Computed values

## Pb₂SeI₂ (R3̄m)
HSE06+D3 results
V/N: 35 Å3/atom

## Ni24Pt5 (I-43m)
r2SCAN results
V/N: 11 Å3/atom

## La₂Hg₃ (I4/mmm)
r2SCAN results
V/N: 28 Å3/atom

## barite-type barium selenate
HSE06+D3 results
V/N: 15 Å3/atom
experiment: volume 15.65 Å³/atom (diffraction)